Computed values

Compound  Space group  System  experimental value  Method  Result
ruthenium oxide RuO₄  C2/c  -  -  HSE06+D3  cell volume per atom 16 Å³/atom
MoSeTe  -  sheet  -  r2SCAN  calculated band gap E_g 1.3 eV
Al2 As1 Ga1 P2  I4mm  biaxial ε_∥ = +0.5%, (110) plane  -  PET-OMAD-S (machine-learned potential)  strain energy per atom 0.558 meV atom⁻¹; mean biaxial stress (tension positive) 1.038 GPa
C₂H₂N₂S₂  Pbca  -  -  rev-vdW-DF2  calculated lowest direct band-gap energy E_dir 2.700 eV
CdMg2ZnS4  P3m1  P3m1 order with 30% unlike pairs  -  SevenNet-l3i5 (machine-learned potential)  ΔH_f -1.1 eV/atom
Fe₃Ni intermetallic  Cmmm  -  -  MACE-MPA-0 (machine-learned potential)  ΔH_f 0.0 eV/atom
As1 S1 Sc3 Se1  Imm2  biaxial ε_∥ = -1.5%, (001) plane  -  MS-B86bl  cell volume per atom 19 Å³/atom
C15 CaPt₂  -  in the CaRh₂ lattice  -  LDA  calculated band gap E_g 0.0 eV
Co₇Pd₂ intermetallic  P-62m  -  -  r2SCAN  ΔH_f 0.1 eV/atom
Pt₅Al₃ intermetallic  Pbam  -  formation enthalpy -704 kJ/mol, or -0.9121 eV/atom (quoted from the de Boer and Pretorius compilations)  r2SCAN  ΔH_f -1.0 eV/atom
ScNbMnFe  P-43m  -  -  MACE-MPA-0 (machine-learned potential)  polycrystalline shear modulus in the Voigt-Reuss-Hill approximation 58.37 GPa; E_VRH 150.8 GPa; highest Γ-point phonon frequency of the simulation cell 234.5 cm⁻¹; relative energy vs. F-43m ordering 1.791 meV atom⁻¹; ν_VRH 0.292; longitudinal wave speed c_L in a polycrystal 5.381 km s⁻¹
barium hafnium oxide Ba₂HfO₄  I4/mmm  -  -  vdW-DF3-opt2  cell volume per atom 17 Å³/atom
YAu intermetallic  Cmcm  -  YAu (Pm-3m): volume 22.54 Å³/atom (diffraction)  HSE06  cell volume per atom 24 Å³/atom
C₂₃H₁₁F₅O₂S₂  P-1  pressure: 1 GPa  C23H11F5O2S2 (P-1) at ambient pressure: volume 11.21 Å³/atom (293 K, diffraction)  HSE06+D3(BJ)  cell volume per atom 10 Å³/atom
C1 Cr2 Sc2 Si2  C2/m  uniaxial strain ε = +3% along [001]  -  PBEsol  N(E) within ~0.2 eV of E_F 0.398 states/eV per atom; strain energy per atom 5.826 meV atom⁻¹; uniaxial normal stress (compression negative) 4.520 GPa
MnFe₅CoNi intermetallic  Immm  ε_biax = +3% in the (001) plane, all other strains zero  -  PBEsol  mean nearest-neighbor separation 2.473 Å; shortest Fe–neighbor distance in the first coordination shell 2.473 Å; largest Fe–ligand distance in the first coordination shell 2.473 Å